First-principles data

Calculations on Cl replacing Se in TiZrS3Se (P3m1, no. 156) (1 in every 4 substituted) with PET-OMat-S+D3(BJ) (machine-learned potential) yield a substitutional energy of -1.14 eV.
Calculations on a neutral Cs vacancy in cesium silver indium bromide (Cs2AgInBr6) (I4/mmm, no. 139) (30-atom supercell, elemental reference states) with PET-MAD-S 1.6+D3(BJ) (machine-learned potential) yield an energy of formation of 5.02 eV.
Calculations on Ga2Cd2ZnGeO8 (Cm, no. 8) with PBE+D3(BJ) (remark: doubtful: it includes the strain energy of another functional's geometry) yield a formation energy from the elements of -1.48 eV atom⁻¹.
With PBEsol, we obtain for Co2Fe3 (I4/mmm, no. 139) a length of lattice vector a of 2.798 angstrom, a c-axis lattice parameter of 14.04 angstrom, a D_calc of 8.620 g/cm^3, a mean nearest-neighbour distance of 2.423 angstrom and a minimum nearest-neighbour distance of 2.422 angstrom.
Calculations on a neutral Li vacancy in ferroelectric lithium niobate (R3c, no. 161) (40-atom supercell) with AM05 yield a net spin magnetisation per cell of 1 μB and a highest spin magnetic moment among all atomic sites of 0.117 μB.
With PET-OMat-S (machine-learned potential), we obtain for silver indium telluride (AgInTe2) (R3m, no. 160) (remark: without LO-TO splitting) a highest optical phonon frequency at Γ of 169 cm-1. Experimentally, AgInTe2 (I-42d) has a highest zone-centre phonon of 168 cm⁻¹ (far-infrared reflectivity).
Calculations on fcc rhodium with LDA yield an electronic density of states near the Fermi level (within about 0.2 eV) of 1.262 states/eV per atom and an average Fermi velocity of 6.242 10⁵ m/s.
Calculations on K3CsCl2I2 (I4/mmm, no. 139) with r2SCAN yield an effective mass of electrons of 0.39 m_e.
With SevenNet-l3i5 (machine-learned potential), we obtain for the (100) facet of NbTiO4 (Cmmm, no. 65) (film thickness 13.2 Å) a surface energy γ of 0.61 J m⁻².
With PBEsol, we obtain for AgYSi (P-62m, no. 189) a calculated VBM–CBM gap of 0.00 eV.
With revPBE, we obtain for the (110) surface of CoNiCu (Imm2) (10.1 Å film) a WF of 4.84 eV.
With PBEsol, we obtain for Ba2Si (Fm-3m) an average volume per atom of 40.7 Å3/atom.
With PBE+D3(BJ), we obtain for an ultrathin sheet of MoW3STe7 (Pm, no. 6) (1L nanosheet) a mean nearest-neighbour distance of 2.679 angstrom, a distance between the outermost atomic planes of 10.62 angstrom, a length of lattice vector a of 3.423 angstrom and a b lattice parameter of 6.166 angstrom.
Calculations on Sn2Mn6YSi2Ge2 (P6/mmm, no. 191) with r2SCAN (remark: doubtful: it includes the strain energy of another functional's geometry) yield a mixing enthalpy with respect to P6/mmm YMn6Sn4Ge2 and P6/mmm YMn6Si4Ge2 of 67.97 meV/atom.
Calculations on a neutral Ge vacancy (site 5 of 5) in Ge5Si3 (P3m1, no. 156) (32-atom supercell) with r2SCAN (remark: doubtful: the smearing may have much effect on the result) yield a net spin magnetisation per cell of 0.001 μB and a highest spin magnetic moment among all atomic sites of 0.000 μB.
Calculations on a neutral C vacancy (site 1 of 3) in Ti8C5 (R-3m, no. 166) (26-atom supercell) with r2SCAN yield an electronic density of states near the Fermi level (within about 0.4 eV) of 0.573 states/eV per atom.
With PBEsol, we obtain for the (010) facet of AlGaS3 (Cm, no. 8) (film thickness 7.2 Å) an E_vac − E_CBM of 4.15 eV.
Calculations on H substituting for O in ThO2 (Fm-3m) (1 in 16) with r2SCAN yield a net spin magnetisation per cell of 1 μB and a highest spin magnetic moment among all atomic sites of 0.048 μB.
Calculations on an ultrathin sheet of MoWO6 (Amm2, no. 38) (1L nanosheet) with LDA yield an energy of cleavage of 0.41 J m⁻².
Calculations on neutral antisite Lu on the Ru sublattice (site 1 of 2) in Ru3LuC (Cmmm, no. 65) (biaxially strained by +2.4% in the (110) plane (ordered-cell indices), supercell of 30 atoms) with r2SCAN yield an electronic density of states near the Fermi level (within about 0.4 eV) of 0.612 states/eV per atom.
With r2SCAN, we obtain for Nb4Li3NaO12 (C2, no. 5) an average volume per atom of 12.1 Å3/atom.
With r2SCAN, we obtain for the (11-20) facet of Ga2CO (P3m1, no. 156) (film thickness 5.0 Å) (remark: doubtful: it includes the strain energy of another functional's geometry) a surface energy γ of 1.35 J m⁻².
Calculations on the (110) facet of BCT-zinc oxide (film thickness 5.9 Å) with r2SCAN+D3(BJ) yield an ionisation energy of 6.58 eV. When ZnO (P63mc) is measured, the ionisation energy is 7.82 eV (photoemission threshold).
With LDA, we obtain for an ultrathin sheet of GeBi2Te4 (R3m, no. 160) (1L nanosheet) (remark: doubtful) an E_vac − E_CBM of 4.36 eV.